SiZrO4 [P-4m2] by PBEsol → calculated lowest direct band-gap energy E_dir 2.300 eV
Ga2Al2GeO8 [#8], ε_biax = +0.8% in the (001) plane by PBE → distance from aluminum to the furthest atom in its first coordination sphere 2.016 angstrom, (001) out-of-plane strain -0.501 %
CdCaH2F2 [Cmmm] by PBE+D3(BJ) → volumetric mass density 3.804 g/cm^3, ⟨d_NN⟩ 1.971 angstrom, lattice parameter a 5.680 angstrom, b-axis lattice constant 7.134 angstrom, c 4.148 angstrom, Ca-site bond length averaged over the 6 nearest neighbours 2.287 angstrom
GaAl5N6 [#38] by r2SCAN → electron effective mass 0.32 m_0
InAlN2 [#187] by LDA → electron effective mass 0.15 m_0
BaCaGa2Bi2 [#10] by PET-MAD-S 1.6 (machine-learned potential) → arithmetic mean of the Voigt and Reuss shear moduli 16.62 GPa, Young's modulus (Voigt–Reuss–Hill average) 42.80 GPa
FeCoPt2 [#225] by PBEsol (remark: not the ground state) → net magnetization 1.40 μB per atom
Zr6CN5 [#164] by PBE → DOS within ~0.4 eV of E_F 0.309 states/eV per atom
bcc Fe [#229] by PBE → elastic tensor component C12 152.1 GPa, elastic tensor component C44 96.65 GPa, highest spin moment of any atom 2.187 μB, Poisson's ratio ν_H in the Hill approximation 0.315, speed of sound (longitudinal, polycrystalline) 6.117 km s⁻¹, transverse acoustic velocity v_T in polycrystalline form 3.181 km s⁻¹; vs expt.: C12 = 140 GPa (α, 298 K), C44 = 118 GPa (bcc, single crystal, 298 K), ordered moment = 2.2 μB (for Fe, neutron scattering), Poisson's ratio = 0.28 (α, 293 K), longitudinal speed of sound = 5920 m/s (acoustic wave velocities), transverse speed of sound = 3226 m/s (bcc, polycrystal)
CaTiO2S [#123] by GW (G0W0@PBE) → calculated energy gap 1.75 eV
tetragonal BaTiO3 [#99], P = 8 GPa by PBEsol → volume per atom 12.2 Å^3/atom; vs expt.: BaTiO3 (P4mm) at ambient pressure: volume = 12.85 Å³/atom (diffraction)
hcp Au [#194] by revPBE+D3(BJ) → calculated energy gap 0.00 eV; vs expt.: Au (phase not stated): band gap = 0 eV (a metal, no gap)
K2AgRuF6 [#225] by PBEsol → heat of formation -1.94 eV atom⁻¹
RuCoPdNi [#47], ε_biax = -3% in the (001) plane by PBE → distance from nickel to the furthest atom in its first coordination sphere 2.711 angstrom, (001) out-of-plane strain 2.883 %
HfWO4 [#31], ε_biax = -1.2% in the (001) plane by WC → volume per atom 11.7 Å^3/atom
CdSbSe3 [C2/m] by PBE+D3(BJ) (remark: doubtful) → harmonic average of the effective mass of holes over crystal directions 0.290 m_0
ZnSiN2 [#156] by PBE → volume per atom 10.8 Å^3/atom
InGa3SeS3 [#156] by PET-OMAD-S+D3(BJ) (machine-learned potential) → bulk modulus B_0 40 GPa
PtCo3Si4 [#146] by LDA → calculated energy gap 0.00 eV
MgZnO2 [#156], -0.8% uniaxial deformation along [0001] by PBE → volume per atom 12.2 Å^3/atom
PbCaSn2O6 [#123], P = 8 GPa by PBE → lattice parameter a 4.029 angstrom, c 8.062 angstrom, volumetric mass density 7.367 g/cm^3, ⟨d_NN⟩ 2.173 angstrom, distance from tin to the closest atom in its first coordination shell 1.996 angstrom, distance from tin to the furthest atom in its first coordination sphere 2.035 angstrom
SiPSe3 [#14] by PET-OMAD-S (machine-learned potential) → bulk modulus B_0 19 GPa
WC-type NbN, ε_biax = -1.5% in the (0001) plane by PBE → DOS within ~0.2 eV of E_F 0.104 states/eV per atom, total energy per atom referenced to zero strain 11.93 meV atom⁻¹, average in-plane stress (tensile positive) -11.52 GPa
AlGaP2O8 [#5] by LDA → calculated lowest direct band-gap energy E_dir 4.933 eV